First-principles data

At the r2SCAN meta-GGA level, Au8Sc7NbS16 (No. 12) shows a density ρ of 5.77 g cm⁻³, an E_compound − E_competing phases of 60 meV/atom and a cohesive energy of 4.71 eV per atom.
At the r2SCAN meta-GGA level, tetragonal Ni12P5 shows a density ρ of 7.79 g cm⁻³, an E_compound − E_competing phases of -2 meV/atom, a cohesive energy of 4.77 eV per atom and a total density of states (TDOS) at E_F of 0.55 per eV per atom. In experiments on it, the density is 7.64 g/cm³ (X-ray).
At the r²SCAN+rVV10 level, chalcopyrite CdGeP2 (I-42d) shows a mean atomic volume of 22.2 Å³ per atom. When CdGeP2 (I-42d) is measured, the volume is 22.15 Å³/atom (diffraction).
According to the study of a defect (r²SCAN, along one configuration coordinate), a sodium atom occupying a calcium lattice site (NaCa) in rankinite (tricalcium disilicate) has a HR factor of the defect of 19.1 and an acceptor emission bandwidth at RT of 0.818 eV.
At the r2SCAN meta-GGA level, the (0001) surface of LiMg3Rh2 (No. 164) shows a surface formation energy of 1.07 J/m².
According to r2SCAN meta-GGA, BaZn(SeO3)2 (No. 14) has a density ρ of 4.29 g cm⁻³, an E_compound − E_competing phases of 39 meV/atom and a cohesive energy of 4.15 eV per atom.
According to r2SCAN meta-GGA, a neutral Ca vacancy in CaAg2Ge2 (I4/mmm) (Ca-rich) has an E_f of 3.70 eV.
According to r²SCAN+rVV10, indium monoantimonide (No. 129) has an E_exfol of 30.4 meV Å⁻² and an exfoliation energy per unit area without the van der Waals term of 14.39 meV Å⁻².
At the r²SCAN+rVV10 level, HgGeTe (P3m1) shows a formation energy per atom of 0.02 eV per atom.
According to r2SCAN meta-GGA, the (110) surface of LiIrAl2 (No. 225) has a surface formation energy of 1.48 J/m².
At the r²SCAN+U level, Sr7Cu8InO16 (No. 119) shows a density ρ of 5.96 g cm⁻³, an E_compound − E_competing phases of 51 meV/atom and a total density of states (TDOS) at E_F of 0.11 per eV per atom.
At the r2SCAN meta-GGA level, Li2Mg6Al (No. 69) shows a mean atomic volume of 20.4 Å³ per atom.